Calculated properties

SrSnO3 in P21/m by DD-r²SCANH → calculated maximum gap around the Fermi energy 5.404 eV, calculated HOMO-LUMO energy gap ΔEHL 5.404 eV; vs experiment: SrSnO3 (Pnma): band gap 4.16 eV
NaCd2InS4 in I-42m by TASK → calculated maximum gap around the Fermi energy 3.060 eV, calculated HOMO-LUMO energy gap ΔEHL 3.060 eV
In3AlP2As2 in C2, neutral Cu_{i} defect, supercell size: 32 atoms by HSE06 hybrid DFT → calculated maximum gap around the Fermi energy 1.236 eV, calculated HOMO-LUMO energy gap ΔEHL 0.000 eV
SiS2 in P21/c, Sb_{Si} defect, sublattice concentration 1/12 by HSE06+D3(BJ) → calculated maximum gap around the Fermi energy 1.738 eV, calculated HOMO-LUMO energy gap ΔEHL 1.120 eV, total magnetization of the cell 1 μ_B, highest spin moment of any atom 0.205 μ_B
CaTiGe2O7 in C2, P_{O} defect (site 2 of 4), sublattice concentration 1/21 by TM → calculated maximum gap around the Fermi energy 0.885 eV, calculated HOMO-LUMO energy gap ΔEHL 0.885 eV
CuIrS2 in P21/m, neutral Va_{S} defect (site 2 of 2), supercell size: 32 atoms by HSE06 hybrid DFT → calculated maximum gap around the Fermi energy 1.884 eV, calculated HOMO-LUMO energy gap ΔEHL 1.884 eV
Al7P3As4 in P1, neutral As_{P} defect (site 3 of 3), supercell size: 28 atoms by HSE06 hybrid DFT → calculated maximum gap around the Fermi energy 2.077 eV, calculated HOMO-LUMO energy gap ΔEHL 2.077 eV
MgZn2O3 in P-3m1 by HSE06 hybrid DFT → calculated maximum gap around the Fermi energy 3.406 eV, calculated HOMO-LUMO energy gap ΔEHL 3.406 eV; vs experiment: MgZn2O3 (alloy, P63mc): band gap 3.99 eV (film, optical transmission)